Computed values

Compound  Space group  Case  Functional  Result  experiment
NaCuCr2F8  Immm  -  PET-OMat-S (machine-learned potential)  arithmetic mean of the Voigt and Reuss shear moduli 21.00 GPa; Young's modulus E in the Hill approximation 55.53 GPa  -
CdHgBe₂S₄  P3m1  -  PET-OMat-S (machine-learned potential)  arithmetic mean of the Voigt and Reuss shear moduli 26.27 GPa; Young's modulus E in the Hill approximation 69.23 GPa; C11 84.78 GPa; C12 42.37 GPa; C13 44.78 GPa; C33 157.3 GPa  -
ordered Ta₀.₅Nb₀.₅Si  R-3m  -  PET-MAD-S 1.6 (machine-learned potential)  arithmetic mean of the Voigt and Reuss shear moduli 65.51 GPa; Young's modulus E in the Hill approximation 172.1 GPa; C11 241.7 GPa; C12 86.30 GPa; C13 133.9 GPa; C33 194.9 GPa  -
SnGeO4  Cmmm  -  GGA-PBE  arithmetic mean of the Voigt and Reuss shear moduli 98.71 GPa; Young's modulus E in the Hill approximation 252.0 GPa  -
ScNbGe2  Pmn21  -  PET-OMat-S (machine-learned potential)  arithmetic mean of the Voigt and Reuss shear moduli 58.27 GPa; Young's modulus E in the Hill approximation 149.6 GPa  -
tellurium-I  -  -  LDA  arithmetic mean of the Voigt and Reuss shear moduli 27.14 GPa; Young's modulus E in the Hill approximation 67.50 GPa; C11 65.89 GPa; C12 16.74 GPa; C13 39.34 GPa; C33 95.28 GPa  shear modulus 16 GPa (trigonal), Young's modulus 41 GPa, C11 32.7 GPa (single crystal, 295 K, sound velocity), C12 9.1 GPa (single crystal), C13 25 GPa (trigonal, single crystal), C33 72.2 GPa (trigonal, single crystal)
Fe₄Co₃Pd  P4/mmm  -  PET-OMat-S (machine-learned potential)  arithmetic mean of the Voigt and Reuss shear moduli 45.21 GPa; Young's modulus E in the Hill approximation 124.6 GPa; C11 185.7 GPa; C12 161.4 GPa; C13 163.8 GPa; C33 179.2 GPa  -
Sr3Zr3Co2Ni2  Cm  -  PET-OMat-S (machine-learned potential)  arithmetic mean of the Voigt and Reuss shear moduli 20.99 GPa; Young's modulus E in the Hill approximation 53.55 GPa  -
Hg₄S₂SeTe  P3m1  -  GGA-PBE  arithmetic mean of the Voigt and Reuss shear moduli 13.10 GPa; Young's modulus E in the Hill approximation 35.62 GPa; C11 59.83 GPa; C12 35.83 GPa; C13 29.03 GPa; C33 73.02 GPa  -
Y4Sb2O  I4/mmm  -  MACE-MPA-0 (machine-learned potential)  arithmetic mean of the Voigt and Reuss shear moduli 31.08 GPa; Young's modulus E in the Hill approximation 82.19 GPa; C11 142.6 GPa; C12 59.43 GPa; C13 48.72 GPa; C33 104.7 GPa  -
zinc-blende aluminum phosphide  -  -  AM05  arithmetic mean of the Voigt and Reuss shear moduli 46.09 GPa; Young's modulus E in the Hill approximation 116.8 GPa; C11 125.8 GPa; C12 62.63 GPa; C44 59.38 GPa  -
Li2Se  Fm-3m  -  PET-OMat-S (machine-learned potential)  arithmetic mean of the Voigt and Reuss shear moduli 24.86 GPa; Young's modulus E in the Hill approximation 61.57 GPa; C11 70.14 GPa; C12 23.83 GPa; C44 26.06 GPa; isotropic Poisson ratio (VRH) 0.239  -
RhCo₄Ni  Cm  -  PET-OMat-S (machine-learned potential)  arithmetic mean of the Voigt and Reuss shear moduli 90.56 GPa; Young's modulus E in the Hill approximation 228.6 GPa  -
ordered Li₀.₈Na₀.₂F  I4/mmm  -  SevenNet-l3i5 (machine-learned potential)  arithmetic mean of the Voigt and Reuss shear moduli 35.86 GPa; Young's modulus E in the Hill approximation 88.42 GPa; C11 103.9 GPa; C12 28.69 GPa; C13 32.33 GPa; C33 102.0 GPa  -
Zr (zirconium)  Fm-3m  -  PET-OMat-S (machine-learned potential)  arithmetic mean of the Voigt and Reuss shear moduli 27.15 GPa; Young's modulus E in the Hill approximation 73.46 GPa; C11 105.7 GPa; C12 71.87 GPa; C44 37.25 GPa; isotropic Poisson ratio (VRH) 0.353  Zr (P63/mmc): Poisson's ratio 0.34 (polycrystal, crystal bar); Zr (hcp, P63/mmc): Young's modulus 98 GPa; Zr (α (hcp), P63/mmc): shear modulus 36 GPa
ordered NiGe₀.₅Si₀.₅  Pm  -  PET-OMat-S (machine-learned potential)  arithmetic mean of the Voigt and Reuss shear moduli 53.79 GPa; Young's modulus E in the Hill approximation 144.0 GPa  -
fcc cobalt  -  -  CHGNet 0.3.0 (machine-learned potential)  arithmetic mean of the Voigt and Reuss shear moduli 45.79 GPa; Young's modulus E in the Hill approximation 122.0 GPa; C11 146.1 GPa; C12 108.2 GPa; C44 81.48 GPa; isotropic Poisson ratio (VRH) 0.332  Young's modulus 199.7 GPa (β (fcc), 298 K), C11 225 GPa (298 K), C12 160 GPa (298 K), C44 92 GPa (298 K), Poisson's ratio 0.337 (β (fcc), 298 K); Co (P63/mmc): shear modulus 75 GPa
ordered Ga₀.₅Al₀.₅As  P3m1  -  GGA-PBE  arithmetic mean of the Voigt and Reuss shear moduli 39.26 GPa; Young's modulus E in the Hill approximation 97.84 GPa; C11 122.2 GPa; C12 41.46 GPa; C13 27.59 GPa  -
CrV₃O₆  R3  -  PET-OMat-S (machine-learned potential)  arithmetic mean of the Voigt and Reuss shear moduli 80.48 GPa; Young's modulus E in the Hill approximation 212.0 GPa; C11 302.9 GPa; C12 153.3 GPa; C13 138.9 GPa; C33 274.8 GPa  -
Ru₃Ir₂Co  C2/m  -  PET-OMat-S (machine-learned potential)  arithmetic mean of the Voigt and Reuss shear moduli 184.5 GPa; Young's modulus E in the Hill approximation 452.2 GPa; isotropic Poisson ratio (VRH) 0.226; longitudinal sound velocity v_l (polycrystalline) 5.843 km s⁻¹; polycrystalline transverse sound velocity 3.478 km s⁻¹; Debye temperature from elastic constants 480.9 K  -
ordered HgSe₀.₅Te₀.₅  P3m1  -  Stillinger-Weber (force field)  arithmetic mean of the Voigt and Reuss shear moduli 16.06 GPa; Young's modulus E in the Hill approximation 43.20 GPa; C11 68.80 GPa; C12 36.85 GPa; C13 33.37 GPa; C33 72.77 GPa  -
ordered AlTe₀.₅Se₀.₅  R3m  -  PBE+D3(BJ)  arithmetic mean of the Voigt and Reuss shear moduli 17.70 GPa; Young's modulus E in the Hill approximation 43.87 GPa; C11 81.40 GPa; C12 20.90 GPa; C13 9.95 GPa  -
Cs₂NaFeF₆  Fm-3m  -  LDA  arithmetic mean of the Voigt and Reuss shear moduli 26.76 GPa; Young's modulus E in the Hill approximation 68.90 GPa; C11 85.43 GPa; C12 38.33 GPa; C44 29.14 GPa; largest local spin magnetic moment μ_spin 4.093 Bohr magnetons  -
ordered Sc₀.₇₅Ga₀.₂₅N  Pmmm  in the unit cell of Sc₃InN₄  GGA-PBEsol  arithmetic mean of the Voigt and Reuss shear moduli 109.9 GPa; Young's modulus E in the Hill approximation 267.7 GPa; isotropic Poisson ratio (VRH) 0.218; longitudinal sound velocity v_l (polycrystalline) 8.051 km s⁻¹; polycrystalline transverse sound velocity 4.836 km s⁻¹  -